Computed values

crystal & space group & system & functional & remark & result & expt. \\
\hline
PtIr$_2$Ti$_3$ & No. 123 & biaxial ε$_∥$ = +2.4%, (001) plane & mBEEF & - & electronic density of states near the Fermi level (within about 0.2 eV) 1.000 states/eV per atom; energy difference ΔE with respect to the unstrained lattice 16.87 meV atom⁻¹; avg. in-plane stress (+ = tension) 6.546 GPa & - \\
NiCrBaAs$_2$ & No. 119 & under 12 GPa pressure & r2SCAN & - & electronic density of states near the Fermi level (within about 0.2 eV) 0.275 states/eV per atom; near-E$_F$ spin polarization 86.60 %; maximum local spin moment 2.556 Bohr magnetons & - \\
Na2PbSe2O8 & R-3m & - & rVV10 & doubtful & average electron effective mass 0.59 m₀ & - \\
CoTa$_5$ & No. 65 & - & HSEsol & - & electronic density of states near the Fermi level (within about 0.2 eV) 0.534 states/eV per atom; near-E$_F$ spin polarization -3.30 %; maximum local spin moment 1.772 Bohr magnetons & - \\
ZnN$_6$ & No. 5 & +3% strain applied along the [100] axis & r2SCAN & - & V/N 14.2 Å^3/atom & - \\
In2GaP3 & I-4m2 & at 1 GPa & r2SCAN & - & volume change -1.314 % & - \\
aluminium arsenate & No. 216 & - & PBEsol & - & isotropic shear modulus μ (Hill approximation) 31.26 GPa; VRH Young's modulus 85.45 GPa; elastic modulus C$_{11}$ 128.5 GPa; elastic modulus C$_{12}$ 95.86 GPa; elastic modulus C$_{44}$ 48.27 GPa & - \\
Au2GaAlO4 & Pnnm & - & HSE06 & - & theoretical bandgap 1.50 eV & - \\
Cu$_2$Au$_2$ZrScMg$_2$ & No. 115 & - & r2SCAN & - & theoretical bandgap 0.00 eV & - \\
barium zinc tungstate & No. 225 & +3.6% biaxial strain parallel to (110), zero out-of-plane strain & HSE06 & - & lowest zone-center optical phonon frequency (negative if imaginary) -64.65 cm^-1 & - \\
AlB2-type titanium diboride & - & -2.25% strain applied along the [11$\bar{2}$0] axis & r2SCAN+rVV10 & - & V/N 8.4 Å^3/atom & unstrained TiB2 (P6/mmm): volume = 8.55 Å³/atom (diffraction) \\
Sn$_2$Pd$_2$Ba & No. 12 & +1.6% strain applied along the [100] axis & HSE06 & - & theoretical bandgap 0.00 eV & - \\
Sn$_2$Co$_2$LaB & No. 123 & with the lattice vectors of LaCo$_2$Ga$_2$B & r2SCAN & - & lowest zone-center optical phonon frequency (negative if imaginary) 118.0 cm^-1 & - \\
AlZnScO$_4$ & No. 160 & -3.6% strain applied along the [0001] axis & LDA & - & V/N 10.3 Å^3/atom & - \\
Cu$_2$PtPd$_5$ & No. 139 & - & r2SCAN+SOC & - & electronic density of states near the Fermi level (within about 0.4 eV) 0.904 states/eV per atom; energy of mixing ΔE$_{mix}$ (reference states: Pd$_3$Cu and Pt$_3$Cu, both in space group Pm$\bar{3}$m) -8.495 meV atom⁻¹ & - \\
InLiHf$_2$ & No. 123 & - & PBEsol & - & Debye temperature from elastic constants 239.4 K & - \\
Pt$_2$BaAs & No. 122 & - & PBEsol & - & V/N 27.0 Å^3/atom & - \\
FrBrCl & No. 12 & under 4 GPa pressure & r2SCAN & - & lowest zone-center optical phonon frequency (negative if imaginary) 21.00 cm^-1; ε$_∞$ (isotropic average) 3.803; orientationally averaged refractive index in the long-wavelength limit 1.950 & - \\
LaYSeTe & R3m & - & r2SCAN & - & ρ$_{0λ}$ within the basal plane 25.22 10⁻¹⁶ Ω m² & - \\
Pb$_2$Pt$_3$Ti$_3$Si & No. 156 & - & PET-OMat-S (machine-learned potential) & - & lowest zone-center optical phonon frequency (negative if imaginary) 52.25 cm^-1; direction-averaged lattice contribution to the thermal conductivity at 300 K 8.130 W/m·K; phonon thermal conductivity κ$_{ph}$ in the plane normal to c at 300 K 8.497 W/m·K; lattice contribution to the c-axis thermal conductivity at 300 K 7.397 W/m·K; Tr(κ$_L$)/3 at 300 K with zero isotopic mass variance 8.182 W/m·K & - \\
SnNi & No. 198 & - & optB88-vdW & - & electronic density of states near the Fermi level (within about 0.2 eV) 0.495 states/eV per atom & - \\
Zn$_3$Pb$_3$Te$_5$Se & No. 8 & - & rVV10 & - & avg. distance from Se to its 3 NNs 2.444 Å; avg. distance from Te to its 3 NNs 2.869 Å & - \\
AgLiF$_2$ & No. 194 & - & r2SCAN+D4 & - & V/N 10.8 Å^3/atom & - \\
NbLaBa$_2$O$_6$ & No. 12 & - & PET-MAD-S 1.6+D3(BJ) (machine-learned potential) & - & V/N 16.0 Å^3/atom & volume = 15.61 Å³/atom (300 K, diffraction) \\
PdPtHf$_4$ & No. 123 & - & rev-vdW-DF2 & - & V/N 19.2 Å^3/atom & - \\
Cu$_3$K$_2$CsAs$_2$ & No. 166 & under 4 GPa pressure & PET-OMat-S (machine-learned potential) & - & V/N 23.6 Å^3/atom & - \\
YGa2Cu3O6 & C2/m & - & SCAN+rVV10 & - & energy of mixing ΔE$_{mix}$ (reference states: YCuO$_2$ and GaCuO$_2$, both in space group R$\bar{3}$m) 55.97 meV atom⁻¹ & - \\
Ga$_6$HfSc & No. 123 & - & HSE06 & - & theoretical bandgap 0.00 eV & - \\
Ag$_2$RhTi & No. 139 & - & rev-vdW-DF2 & without LO-TO splitting & ω$_{max}$(Γ) 226 cm^-1 & - \\
ordered InAs$_{0.25}$P$_{0.25}$Sb$_{0.5}$ & No. 8 & [010], [100] shear strain component = +1.2% & PBEsol & - & theoretical bandgap 0.00 eV & - \\
ordered Hf$_{0.5}$Zr$_{2.5}$N & No. 5 & - & PBEsol & - & bulk modulus B$_0$ 146 GPa & - \\
Rh$_7$Ti & No. 225 & - & BLYP & - & electronic density of states near the Fermi level (within about 0.2 eV) 1.039 states/eV per atom & - \\